First-principles data

B2 CaPd, neutral interstitial hydrogen (H_i), 32-site supercell, μ_Ca at the Ca-rich limit | PBEsol | E_f: -0.63 eV
Y4GeBi2Te (space group P2/m), iodine incorporated on the tellurium sublattice (I_Te), site fraction 1/4 | SG4 | density of states N(E) averaged over approximately E_F ± 0.4 eV: 0.254 states/eV per atom
CsZnCdBO3Cl2 (space group R3) | r2SCAN | theoretical E_gap: 3.63 eV
Mg3Ge2 (space group P4/mbm) | PBEsol | V/N: 19.8 Å3/atom
In2FeCo9N3 (space group P-3m1) | MACE-MPA-0 (machine-learned potential) | G_VRH: 85.06 GPa | Hill Young's modulus E_H: 223.7 GPa | frequency of the highest optical mode at Γ in the computed cell: 422.8 1/cm | mixing energy relative to FeCo3N and InCo3N in the Pm-3m structure: 13.26 meV atom⁻¹ | Poisson's ratio (Voigt–Reuss–Hill average): 0.315 | isotropic aggregate V_P: 6.031 km s⁻¹
La3Ru2Cu4 (space group C2/m), (001) face, slab thickness = 8.0 Å | HSE06 | work function Φ: 3.26 eV
NbCo4Ni (space group F-43m), Hf substituting for Nb, 1 in 4 | r2SCAN | cell length a: 6.620 Å | average distance from the impurity site to the 16 nearest atoms: 2.801 Å | atomic volume change ΔΩ/Ω_0: 0.856 %
NaLi4NBr2 (space group R-3m), (11-20) face, slab thickness = 3.8 Å | HSE06 | theoretical direct gap E_g,dir: 2.062 eV
HfZr3S8 (space group R-3m), nanosheet, number of layers: 1 | r2SCAN+D3(BJ) | ionisation energy: 6.76 eV
TiZrO (space group P3m1) | HISS+SOC | V/N: 13.8 Å3/atom
TiRuAl5 (space group P4/mmm) | HISS | density of states N(E) averaged over approximately E_F ± 0.4 eV: 0.301 states/eV per atom
FeCo3Ni8 (space group P-31m), (10-10) surface, 11.0 Å film | HSEsol (remark: doubtful: the cells may be in different spin or electronic states, so their differences needn't come from the stated change) | work function Φ: 4.19 eV
Mg2La3Pt2AuIn (space group Amm2), neutral lanthanum self-interstitial (La_i), cell size N_atoms = 36 | r2SCAN | density of states N(E) averaged over approximately E_F ± 0.4 eV: 0.614 states/eV per atom
CdMgZn4Te6 (space group Cm) | r2SCAN | density ρ: 5.285 g cm⁻³ | avg. NN distance r_NN: 2.674 Å | cell length a: 22.92 Å | b: 4.394 Å | unit-cell edge length c: 7.262 Å | angle β between the conventional lattice vectors a and c: 90.05 deg
BaSrAl4O8 (space group P-31m), neutral Ba interstitial, 42-atom cell, from the pure elements | HSE06 | E_f: 6.13 eV
Pb5SnSeS5 (space group Pm) | HSE06 | formation enthalpy: -0.52 eV/atom
rutile VO2 (space group P42/mnm), ruthenium incorporated on the vanadium sublattice (Ru_V), with 25% ruthenium | HSE06 (remark: doubtful) | net spin magnetic moment per cell: 1 Bohr magnetons | largest atomic spin magnetic moment: 1.499 Bohr magnetons
BeCd4S5 (space group I-4), P substituting for S (next to 4 Cd), 1 in 15 | GAM | net spin magnetic moment per cell: 0.999 Bohr magnetons | largest atomic spin magnetic moment: 0.217 Bohr magnetons
SrZn2Ge2 (space group P4/nmm), (100) face, slab thickness = 8.7 Å | HSE12s | theoretical E_gap: 0.00 eV [lab value: bulk SrZn2Ge2 (I4/mmm): band gap 0 eV (metallic, no gap)]
Ga5AlAs5Sb (space group Cm), Bi substituting for Sb, 1 in 4 | r2SCAN-L (remark: doubtful: it includes the strain energy of another functional's geometry) | substitutional energy: 0.66 eV
Ba3V2O8 (space group R-3m), zirconium incorporated on the vanadium sublattice (Zr_V), site fraction 1/4 | LDA | net spin magnetic moment per cell: 1 Bohr magnetons | largest atomic spin magnetic moment: 0.384 Bohr magnetons
HfNi2Si2 (space group I4/mmm), Bi substituting for Ni, 1 in 10 | r2SCAN | density of states N(E) averaged over approximately E_F ± 0.4 eV: 0.391 states/eV per atom
PdCu3 (space group I4/mmm), (100) face, slab thickness = 9.2 Å | r2SCAN | avg. NN distance r_NN: 2.544 Å | geometric slab thickness excluding atomic radii: 7.482 Å | shortest interatomic distance: 2.525 Å
La2Pd3IrSn4 (space group P-4m2), neutral missing tin atom (v_Sn) (site 1 of 3), 30-atom supercell, referenced to the pure elements | rev-vdW-DF2 (remark: doubtful: it includes the strain energy of another functional's geometry) | E_f: 0.82 eV
Ta2NiAl3 (space group R-3m) | PBEsol | density of states N(E) averaged over approximately E_F ± 0.4 eV: 0.564 states/eV per atom
PtCu3 (space group I4/mmm), lithium incorporated on the copper sublattice (Li_Cu) (site 2 of 2), site fraction 1/24 | mBEEF (remark: doubtful: it includes the strain energy of another functional's geometry) | substitutional energy: -0.71 eV
Pt6AuGa (space group P4/mmm), lithium incorporated on the gold sublattice (Li_Au), site fraction 1/4 | HSE06 | density of states N(E) averaged over approximately E_F ± 0.4 eV: 0.664 states/eV per atom
YSc2N3 (space group Cmcm) | TASK | average electron effective mass: 0.44 m₀
TiS3 (space group P21/m), Sr substituting for Ti, 1 in 8 | rev-vdW-DF2 | theoretical maximum bandgap in the neighbourhood of the Fermi energy: 0.299 eV | theoretical ε(lowest unoccupied) − ε(highest occupied): 0.299 eV [lab value: undoped TiS3 (P21/m): band gap 1.3 eV]
TaMoN (space group P4/nmm), (110) face, slab thickness = 4.3 Å | PBEsol | density of states N(E) averaged over approximately E_F ± 0.2 eV: 0.603 states/eV per atom
Rb2NaIrCl6 (space group P-3m1), (11-20) face, slab thickness = 14.0 Å | r2SCAN+SOC | surface energy γ: 0.18 J m-2
CoAsS (space group Pmn21), selenium incorporated on the sulfur sublattice (Se_S), site fraction 1/8 | r2SCAN+rVV10 | density of states N(E) averaged over approximately E_F ± 0.4 eV: 0.092 states/eV per atom